First-principles data

CoRh3Sc2Sn2 [#69], under uniaxial strain of -1.5% in the [100] direction by HSE06 → DOS within ~0.2 eV of EF 0.438 states/eV per atom
SSeZn2 [#8] by r²SCAN → atomic volume 21.1 Å^3/atom
Cu2Mo2O7 [#2] by r²SCAN (remark: doubtful) → mean high-frequency relative permittivity 10.51, mean long-wavelength refractive index 3.242
hexagonal diamond Si [P63/mmc], -3.6% biaxial strain in the (11-20) plane by LDA → calculated bandgap energy 0.00 eV; vs measured: unstrained Si (4-layer polytype, P63/mmc): band gap = 1.2 eV (optical transmission)
Fe3Ni7PdPt [#47] by r2SCAN+rVV10 → magnetization M 1.28 Bohr magnetons per atom
H3KPt [#194], in the unit cell of KPdH3 by GGA-PBEsol → mean distance to the closest neighbouring atom 2.015 Å, average distance from the Pt site to its 6 nearest neighbors 1.806 Å
La2MgO5Sr [#71] by GGA-PBEsol → K0 114 GPa
Hg2MgTe4Zn [#160] by PET-OMat-S (machine-learned potential) → K0 35 GPa
CCl6Ga4O [#160] by SevenNet-l3i5+D3(BJ) (machine-learned potential) → atomic volume 26.1 Å^3/atom
Fe2Lu2O3Se2 [#139] by MACE-MPA-0 (machine-learned potential) → frequency of the lowest Γ-point optical mode (negative values denote imaginary frequencies) 43.97 cm^-1
RbScGaF7 [Amm2] by GGA-PBEsol → atomic volume 13.4 Å^3/atom
Ni5Zn [#65] by SevenNet-0 (machine-learned potential) → K0 204 GPa
MnFePtNi [P4mm] by r²SCAN (remark: not the ground state) → unit cell dimension a 3.055 Å, unit-cell parameter c 5.752 Å, theoretical density 11.28 g/cm3, mean distance to the closest neighbouring atom 2.551 Å
O5Sr2Y2 [#123] by r²SCAN → atomic volume 16.9 Å^3/atom
GeO2 [C2/m] by rigid-ion Morse (force field) → atomic volume 24.0 Å^3/atom; vs measured: GeO2 (P42/mnm): volume = 9.23 Å³/atom (diffraction)
BrCdCl2Rb [#123] by PET-OMAD-S+D3(BJ) (machine-learned potential) → formation energy -1.51 eV atom⁻¹
GeSSe3Sn [#156], +2.4% (0001) biaxial strain, out-of-plane dimension fixed by BEEF-vdW → energy difference ΔE with respect to the unstrained lattice 10.54 meV atom⁻¹, ⟨σ∥⟩ (tension positive) 2.525 GPa
Mn5MoSi2 [#115] by GGA-PBEsol → magnetization M 0.00 Bohr magnetons per atom
Ru8W [#139], sheared by +3% between the [001] and [110] axes by GFN1-xTB (tight binding) → energy difference ΔE with respect to the unstrained lattice 7.440 meV atom⁻¹, shear stress σs 5.451 GPa
Nb3RuZr [#160] by LDA → DOS within ~0.2 eV of EF 0.914 states/eV per atom
Al12NiPt [#2] by HSE06 → formation energy -0.25 eV atom⁻¹
CoNb5W4 [#123] by SevenNet-l3i5 (machine-learned potential) → K0 229 GPa
Fe2RuS9Sr3 [#164] by GGA-PBEsol → theoretical density 4.321 g/cm3, mean distance to the closest neighbouring atom 2.457 Å, unit cell dimension a 6.491 Å, unit-cell parameter c 8.048 Å, average distance from the S site to its 2 nearest neighbors 2.311 Å
CdMgPd2Sr [#119] by LDA → formation energy -0.53 eV atom⁻¹
B4C4La [#187], +1.2% (0001) biaxial strain by GGA-PBEsol → atomic volume 13.1 Å^3/atom
monoclinic benzene (C6H6) [P21/c], +3% biaxial strain in the (001) plane, other dimensions held by HSE06+D3 → calculated bandgap energy 5.46 eV
C2N2Se [Cmce], at 4 GPa by HSE06+D3(BJ) → calculated bandgap energy 4.32 eV
LaCu2Si [Cmcm] by r²SCAN → theoretical density 6.631 g/cm3, mean distance to the closest neighbouring atom 2.572 Å, unit cell dimension a 3.988 Å, lattice constant b 11.13 Å, unit-cell parameter c 6.636 Å, average distance from the La site to its 17 nearest neighbors 3.359 Å
Zn2Cd2S3Se [Pmm2] by HSE06 → formation energy -0.82 eV atom⁻¹
S8Sn3V [#156] by PBEsol+DMFT → calculated bandgap energy 0.00 eV
Cl3CsIIn2Tl [#8] by GGA-PBEsol → hole effective mass mh* harmonically averaged over directions 0.972 m_0, highest phonon frequency at q = 0 for the cell used in the calculation 189.2 cm^-1, total energy with respect to the Pm-ordered phase -11.44 meV atom⁻¹
TaPd2Cu [I4/mmm] by HSE06 → K0 214 GPa